Computed values

[DFT-r2SCAN] BiScO₃ (bismuth scandate) (No. 148): magnetization M = 0.0 μB per atom
[DFT-r2SCAN] Zr5Cd4PbB8 (P-3m1): magnetization M = 0.0 μB per atom
[r²SCAN0] Sr₁₆LaHf₁₅O₄₇F (No. 1): magnetization M = 0.0 μB per atom
[r²SCAN+rVV10] AgZn₃Pd(PO₄)₃ (No. 15): magnetization M = 0.0 μB per atom
[r²SCAN+U] cubic BaFeO₃ (No. 221): magnetization M = 0.8 μB per atom [observed: saturation moment per atom = 0.7 μB (cubic perovskite, powder, in a saturating field, magnetisation)]
[r²SCAN+U] RhVO₄ (rhodium vanadate) (No. 12): magnetization M = 0.0 μB per atom
[r²SCAN+rVV10] La₂ReO₅ (No. 87): magnetization M = 0.0 μB per atom
[DFT-r2SCAN] Ag₈MnGa₇O₈SeS₇ (No. 1) (remark: the magnetic order is undecided): magnetization M = 0.1 μB per atom
[r²SCAN+rVV10] In17N12 (R3m): magnetization M = 0.0 μB per atom
[r²SCAN+rVV10] BiMnO5 (C2/c): magnetization M = 0.0 μB per atom
[DFT-r2SCAN] YCrF₆ (No. 148) (remark: the magnetic order is undecided): magnetization M = 0.0 μB per atom
[DFT-HSE06] MgS2 (Pa-3): magnetization M = 0.0 μB per atom